DFT results

Mg3Zn4S3Se4 in Imm2 by PBEsol → lattice constant a 3.987 Å, length of lattice vector b 3.987 Å, cell length c 39.57 Å, density 3.941 g cm⁻³, mean nearest-neighbour (NN) spacing 2.418 Å, d_min(Mg–first shell) 2.443 Å
Bi1 O3 Sc1 in P4mm, no. 99, at 8 GPa by PBEsol → lattice constant a 3.794 Å, cell length c 4.557 Å, density 7.644 g cm⁻³, mean nearest-neighbour (NN) spacing 2.036 Å, d_min(Sc–first shell) 1.925 Å, maximum distance from Sc to its first-shell neighbors 2.010 Å
Fe3Ni5 in Pmm2, -0.5% biaxial strain in the (001) plane by PBE → lattice constant a 2.496 Å, length of lattice vector b 7.018 Å, cell length c 5.092 Å, density 8.584 g cm⁻³, mean nearest-neighbour (NN) spacing 2.483 Å, d_min(Ni–first shell) 2.467 Å
F7 Mn2 Sr1 Tl1 in Imma, no. 74 by PBE+U → lattice constant a 7.734 Å, length of lattice vector b 8.202 Å, cell length c 11.38 Å
C3 N1 Ti4 in R-3m, no. 166, biaxially strained by -1% in the (0001) plane by PBE → lattice constant a 3.021 Å, cell length c 30.02 Å, density 5.071 g cm⁻³, mean nearest-neighbour (NN) spacing 2.130 Å, d_min(C–first shell) 2.114 Å, maximum distance from C to its first-shell neighbors 2.171 Å
Si3CGe2 in Cm, +1% biaxial strain in the (010) plane by PBEsol → lattice constant a 16.02 Å, length of lattice vector b 3.591 Å, cell length c 7.434 Å, density 3.865 g cm⁻³, mean nearest-neighbour (NN) spacing 2.119 Å, d_min(Ge–first shell) 2.275 Å
Ca2OF2 in Cmmm by r2SCAN → lattice constant a 3.549 Å, length of lattice vector b 13.36 Å, cell length c 3.030 Å, density 3.102 g cm⁻³, mean nearest-neighbour (NN) spacing 2.303 Å, d_min(Ca–first shell) 2.210 Å
Cu1 O3 Sr2 in Immm, no. 71, uniaxial [010] strain of +0.75% by r2SCAN → lattice constant a 3.510 Å, length of lattice vector b 3.962 Å, cell length c 12.60 Å, density 5.434 g cm⁻³, mean nearest-neighbour (NN) spacing 2.138 Å, d_min(Cu–first shell) 1.942 Å; vs experiment: Cu1 O3 Sr2 (orthorhombic, linear Cu-O chains, Immm): a = 12.709, b = 3.914, c = 3.499 Å (powder X-ray diffraction, on the paper's own axes)